[r²SCAN+rVV10] BaTeSe2 (space group Pm, monoclinic) (remark: has imaginary modes; without LO-TO splitting): highest phonon wavenumber at q = 0 (without LO–TO splitting) = 159 cm^-1
[r²SCAN+U] CuFe5O8 (space group F-43m, cubic), at a temperature of 300 K: frequency ω at which the normalized cumulative κ_L of 100 nm grains reaches 50% = 79 cm^-1, frequency ω at which the normalized cumulative κ_L of 100 nm grains reaches 90% = 261 cm^-1
[r2SCAN] fluoborite (Mg3(BO3)F3): atomic volume = 10.4 Å^3/atom; vs observed: volume = 10.41 Å³/atom (diffraction)
[r²SCAN+rVV10 and r²SCAN] GaSb (space group P4_2/mnm, tetragonal): wavenumber of the most intense infrared band = 223 cm^-1, I_IR of the strongest band = 136 km/mol, combined IR intensity of all vibrational modes = 188 km/mol, maximum polar LO phonon wavenumber = 243 cm^-1; vs observed: GaSb (F-43m): zone-centre LO phonon = 7.3 THz, or 244 cm⁻¹
[HSE06 with spin–orbit coupling] La2Al4O9 (space group Pbam), electrons: absolute Seebeck coefficient S(T = 600 K) at doping level N = 1e+18 cm⁻³ = -634 μV K⁻¹, absolute Seebeck coefficient S(T = 600 K) at doping level N = 1e+19 cm⁻³ = -438 μV K⁻¹, absolute Seebeck coefficient S(T = 600 K) at doping level N = 1e+20 cm⁻³ = -256 μV K⁻¹, absolute Seebeck coefficient S(T = 600 K) at doping level N = 1e+21 cm⁻³ = -120 μV K⁻¹
[r2SCAN] AuSiF6 (space group P-1): size of the spin moment per gold atom with spin-orbit interaction included = 0.59 μ_B
[r²SCAN+rVV10] NH4BAsO4F (space group Cc): phonon contribution to the Helmholtz free energy (T = 50 K) = 174 meV atom⁻¹, phonon contribution to the Helmholtz free energy (T = 100 K) = 173 meV atom⁻¹, phonon contribution to the Helmholtz free energy (T = 200 K) = 168 meV atom⁻¹, phonon contribution to the Helmholtz free energy (T = 298 K) = 157 meV atom⁻¹, phonon contribution to the Helmholtz free energy (T = 600 K) = 101 meV atom⁻¹, phonon contribution to the Helmholtz free energy (T = 1000 K) = -16 meV atom⁻¹
[r2SCAN] Y2Mo3O12 (space group Pba2, orthorhombic): ε_∞ = 3.25, ionic contribution to the dielectric constant = 5.08, refractive index n = 1.80, birefringence magnitude = 0.049, below-gap reflectance = 0.082, electronic polarizability volume = 29.0 Å³ per formula unit; vs observed: Y2Mo3O12 (phase not stated): refractive index = 2.031 (at 589 nm)
[HSE06 with spin–orbit coupling] Li3As (space group P6_3/mmc, hexagonal): S (undoped, τ ∝ 1/DOS, 600 K) = -732 μV K⁻¹, S (undoped, τ ∝ 1/DOS, 900 K) = -550 μV K⁻¹
[HSE06 with spin–orbit coupling] Ba2Ca2BiPO (space group I4mm, tetragonal): intrinsic carrier concentration n_i at T = 300 K = 3.8e+15 cm⁻³, intrinsic carrier concentration n_i at T = 600 K = 4.6e+17 cm⁻³, intrinsic carrier concentration n_i at T = 900 K = 3.1e+18 cm⁻³
[r²SCAN+U] (NH4)2NaFeF6 (space group Fm-3m) (remark: has imaginary modes; without LO-TO splitting): highest phonon wavenumber at q = 0 (without LO–TO splitting) = 3495 cm^-1
[HSE06 with spin–orbit coupling] Sr2NF (space group Fd-3m, cubic), electron carriers: absolute Seebeck coefficient S(T = 900 K) at doping level N = 1e+18 cm⁻³ = -518 μV K⁻¹, absolute Seebeck coefficient S(T = 900 K) at doping level N = 1e+19 cm⁻³ = -322 μV K⁻¹, absolute Seebeck coefficient S(T = 900 K) at doping level N = 1e+20 cm⁻³ = -149 μV K⁻¹
[r²SCAN and r²SCAN+rVV10] Ag2GeTe2Se (space group Cmc2_1, orthorhombic): ε_∞ = 13.1, ionic contribution to the dielectric constant = 2.74, refractive index n = 3.62, birefringence magnitude = 0.304, below-gap reflectance = 0.322, electronic polarizability volume = 33.1 Å³ per formula unit
[r²SCAN+U] V9O17 (space group P-1): energy above the ground-state hull = 3 meV atom⁻¹, mass per unit volume = 4.65 g cm⁻³
[HSE06 with spin–orbit coupling] orthorhombic BaNb2O6 (space group C222_1, orthorhombic), electron carriers: absolute Seebeck coefficient S(T = 600 K) at doping level N = 1e+18 cm⁻³ = -741 μV K⁻¹, absolute Seebeck coefficient S(T = 600 K) at doping level N = 1e+19 cm⁻³ = -543 μV K⁻¹, absolute Seebeck coefficient S(T = 600 K) at doping level N = 1e+20 cm⁻³ = -344 μV K⁻¹, absolute Seebeck coefficient S(T = 600 K) at doping level N = 1e+21 cm⁻³ = -144 μV K⁻¹
[r²SCAN with spin–orbit coupling] Bi3InO7 (space group C2221), electrons (remark: The undoped crystal's own electrons and holes change the coefficient by 10 μV/K or more up to 10¹⁹ per cm³ at 300 K, up to 10²⁰ at 600 K and up to 10²¹ at 900 K, and the second set's often at heavier doping and lower temperature too. Those values hang on the gap, and on giving electrons and holes the same relaxation time. r2SCAN usually makes a gap too narrow. HSE06 gives these bands a gap of 0.39 eV): absolute Seebeck coefficient S(T = 600 K) at doping level N = 1e+18 cm⁻³ = -40 μV K⁻¹, absolute Seebeck coefficient S(T = 600 K) at doping level N = 1e+19 cm⁻³ = -52 μV K⁻¹, absolute Seebeck coefficient S(T = 600 K) at doping level N = 1e+20 cm⁻³ = -150 μV K⁻¹, absolute Seebeck coefficient S(T = 600 K) at doping level N = 1e+21 cm⁻³ = -150 μV K⁻¹